Calculated properties

B2 RhAl (space group Pm-3m) was studied in PBE, where its volume equals 13.6 Å³ per atom.
PdSiGe (space group I-4m2) was studied in r²SCAN (remark: without LO-TO splitting), where its highest zone-center phonon frequency equals 213 cm⁻¹.
cubic BN (space group F-43m, #216) (at 5 gigapascals) was studied in PET-OMAD-S (machine-learned potential), where its shear modulus (Hill average) equals 343.2 GPa, its Young's modulus (Hill average) equals 793.2 GPa, its elastic constant C11 equals 730.0 GPa, its elastic constant C12 equals 210.5 GPa, its elastic constant C44 equals 413.7 GPa and its Poisson's ratio (Hill average) equals 0.155. Measurements on BN (F-43m) find a Poisson's ratio of 0.12 (single crystal, dense-aggregate value from single-crystal elastic constants). Measurements on BN (cubic (c-BN), F-43m) at ambient pressure find a C12 of 190 GPa. Measurements on BN (cubic, F-43m) at ambient pressure find a shear modulus of 405 GPa (polycrystal, 298 K), a Young's modulus of 850 GPa (ceramic, 298 K), a C11 of 820 GPa (298 K) and a C44 of 480 GPa.
trigonal La<sub>2</sub>O<sub>2</sub>Se (space group P-3m1, #164) (uniaxial strain ∥ [0001]: +2.25%) was studied in PBEsol (remark: doubtful), where its mean electron effective mass equals 0.82 electron masses.
antifluorite Ca<sub>2</sub>Si was studied in PBE, where its theoretical band gap equals 0.61 eV. As measured, Ca2Si (Pnma) has a band gap of 0.9 eV (298 K).
delta-HfN (at 3 gigapascals) was studied in r²SCAN, where its volume equals 11.5 Å³ per atom. Experiment gives HfN (Fm-3m) at ambient pressure a volume of 11.53 Å³/atom (diffraction).
Within PET-OMAD-S (machine-learned potential), epsilon-TiH2 (space group I4/mmm) (at 9 GPa) is found to have a bulk modulus of 173 GPa. Experiment gives TiH2 (I4/mmm) a bulk modulus of 146 GPa (powder, synchrotron X-ray diffraction in a diamond anvil cell to 34 GPa).
tetragonal In<sub>2</sub>BAs<sub>2</sub>Sb (space group I-4m2, #119) was studied in MACE-MPA-0 (machine-learned potential) (remark: doubtful: it relaxed to a cell whose proportions differ from the given one's by over 8%), where its elastic constant C11 equals 59.87 GPa, its elastic constant C12 equals 34.21 GPa, its elastic constant C13 equals 61.08 GPa, its elastic constant C33 equals 94.69 GPa and its elastic constant C44 equals -0.86 GPa.
tetragonal ZrH<sub>2</sub> was studied in r²SCAN, where its resistivity times mean free path, ρλ (in the basal plane) equals 20.08 10⁻¹⁶ Ω m² and its resistivity times mean free path, ρλ (along c) equals 18.53 10⁻¹⁶ Ω m².
Within HSE06, CaAuBi (space group F-43m) is found to have a theoretical band gap of 0.00 eV.
rhombohedral ScGaAl<sub>2</sub>N<sub>4</sub> (space group R3m, #160) was studied in PBEsol, where its mean electron effective mass equals 0.53 electron masses.
trigonal AlBN<sub>2</sub> (space group P3m1, #156) was studied in PBEsol, where its elastic Debye temperature equals 1070 K.
Within LDA, CdHgTe2 (space group P-4m2) is found to have a volume of 33.3 Å³ per atom.
Within PET-OMat-S (machine-learned potential), tetragonal ScInN<sub>2</sub> (space group P4/mmm, #123) (biaxially strained by -1% in the (001) plane) (remark: doubtful) is found to have a mean lattice thermal conductivity at 300 K of 13.84 W/(m K), a lattice thermal conductivity across the c axis at 300 K of 15.65 W/(m K), a lattice thermal conductivity along the c axis at 300 K of 10.21 W/(m K) and a mean lattice thermal conductivity at 300 K with a single isotope of each element of 13.85 W/(m K).
Within PET-OMAD-S (machine-learned potential), trigonal TiSiC<sub>2</sub> (space group P3m1, #156) (uniaxial strain ∥ [0001]: +2%) is found to have a mean lattice thermal conductivity at 300 K of 90.55 W/(m K), a lattice thermal conductivity across the c axis at 300 K of 108.1 W/(m K), a lattice thermal conductivity along the c axis at 300 K of 55.41 W/(m K) and a mean lattice thermal conductivity at 300 K with a single isotope of each element of 99.06 W/(m K).
Within PBEsol, 2H-AgInO<sub>2</sub> (space group P6<sub>3</sub>/mmc, #194) is found to have an elastic constant C33 of 316.5 GPa, an elastic constant C44 of 11.53 GPa and a Poisson's ratio (Hill average) of 0.382.